{"compound": "CrSiTe3", "space_group": "R-3", "method": "rev-vdW-DF2", "lattice parameter a [Å]": 6.814, "lattice parameter c [Å]": 20.41, "experiment": "a = 6.761, c = 20.665 Å (trigonal layered van der Waals, 300 K, hexagonal setting, synchrotron powder XRD)"}
{"compound": "ε-indium(II) selenide", "system": "Bi replacing Se (Bi_Se) (site 1 of 2), 25% Bi substitution", "method": "PBE+D3(BJ)", "lattice parameter a [Å]": 3.990, "lattice parameter c [Å]": 17.33, "average of the 3 shortest interatomic distances from the doping site [Å]": 2.992, "lattice volume change on a per-atom basis [%]": 2.850}
{"compound": "Hf2CN", "space_group": "R-3m", "system": "P substituting for C, 6.25% P", "method": "PBEsol", "lattice parameter a [Å]": 3.240, "lattice parameter c [Å]": 15.86, "average of the 6 shortest interatomic distances from the doping site [Å]": 2.426, "lattice volume change on a per-atom basis [%]": 1.409}
{"compound": "murdochite-type Ni₆MnO₈", "system": "N replacing O (N_O) (6-fold site), 6.25% N substitution", "method": "PBE", "remark": "not the ground state", "lattice parameter a [Å]": 8.332, "average of the 6 shortest interatomic distances from the doping site [Å]": 1.990, "lattice volume change on a per-atom basis [%]": -2.196}
{"compound": "Sn₄GeC₃", "space_group": "P4̄3m, cubic", "system": "Ga replacing Sn (Ga_Sn), 25% Ga substitution", "method": "PBE", "lattice parameter a [Å]": 5.269, "average of the 4 shortest interatomic distances from the doping site [Å]": 2.185, "lattice volume change on a per-atom basis [%]": -6.158}
{"compound": "MgZn₃O₄", "space_group": "P3m1, trigonal", "system": "In replacing Zn (In_Zn) (site 1 of 3), 16.7% In substitution", "method": "PBE", "lattice parameter a [Å]": 3.320, "lattice parameter c [Å]": 10.81, "average of the 4 shortest interatomic distances from the doping site [Å]": 2.217, "lattice volume change on a per-atom basis [%]": 4.513}
{"compound": "B33 HfNi", "space_group": "Cmcm, orthorhombic", "method": "PBEsol", "lattice parameter a [Å]": 3.214, "lattice constant b [Å]": 9.704, "lattice parameter c [Å]": 4.010, "density [g cm⁻³]": 12.60, "average nearest-neighbour interatomic distance [Å]": 2.604, "minimum nearest-neighbour distance [Å]": 2.582, "experiment": "a = 3.22, b = 9.82, c = 4.12 Å (cell quoted from ICSD entry 638689, on the paper's own axes)"}
{"compound": "NaLiO", "space_group": "P6₃/mmc, hexagonal", "method": "PBE", "lattice parameter a [Å]": 3.335, "lattice parameter c [Å]": 6.813}
{"compound": "PtPdSi", "space_group": "I4̄m2, tetragonal", "system": "Au replacing Pd (Au_Pd), sublattice concentration 1/8", "method": "PBEsol", "lattice parameter a [Å]": 4.061, "lattice parameter c [Å]": 5.572, "average of the 4 shortest interatomic distances from the doping site [Å]": 2.511, "lattice volume change on a per-atom basis [%]": 1.024}
{"compound": "GaSBr", "space_group": "Pmmn, orthorhombic", "method": "PBE+D3(BJ)", "lattice parameter a [Å]": 3.550, "lattice constant b [Å]": 5.041, "lattice parameter c [Å]": 7.700}
{"compound": "InGa2Al3As6", "space_group": "P1", "system": "Si substituting for As (site 4 of 6), 1 in 12", "method": "PBE", "lattice parameter a [Å]": 4.090, "lattice constant b [Å]": 7.125, "lattice parameter c [Å]": 10.91, "average of the 4 shortest interatomic distances from the doping site [Å]": 2.478, "lattice volume change on a per-atom basis [%]": -0.169}
{"compound": "Al3GaO6", "space_group": "R3", "system": "Ti substituting for Ga, 1 in 4", "method": "PBEsol", "lattice parameter a [Å]": 4.844, "lattice parameter c [Å]": 13.15, "average of the 6 shortest interatomic distances from the doping site [Å]": 2.034, "lattice volume change on a per-atom basis [%]": 0.675}
{"compound": "Ga₇AlP₈", "space_group": "P4̄m2, tetragonal", "system": "C replacing P (C_P) (site 4 of 4), 12.5% C substitution", "method": "PBEsol", "lattice parameter a [Å]": 3.781, "lattice parameter c [Å]": 21.16, "average of the 4 shortest interatomic distances from the doping site [Å]": 2.072, "lattice volume change on a per-atom basis [%]": -6.197}
{"compound": "Cd₂HgS₂Se", "space_group": "P3m1, trigonal", "method": "PBE", "lattice parameter a [Å]": 4.269, "lattice parameter c [Å]": 10.45}
{"compound": "β-gallium monoselenide", "space_group": "P6₃/mmc, hexagonal", "system": "Bi replacing Se (Bi_Se), 6.25% Bi substitution", "method": "PBE+D3(BJ)", "lattice parameter a [Å]": 3.789, "lattice parameter c [Å]": 16.04, "average of the 3 shortest interatomic distances from the doping site [Å]": 2.716, "lattice volume change on a per-atom basis [%]": 1.525}
{"compound": "Pb₃Hf₃N₈", "space_group": "Imm2, orthorhombic", "system": "O replacing N (O_N) (site 4 of 4), sublattice concentration 1/16", "method": "PBE", "lattice parameter a [Å]": 6.604, "lattice constant b [Å]": 6.593, "lattice parameter c [Å]": 9.592, "average of the 4 shortest interatomic distances from the doping site [Å]": 2.368, "lattice volume change on a per-atom basis [%]": 1.070}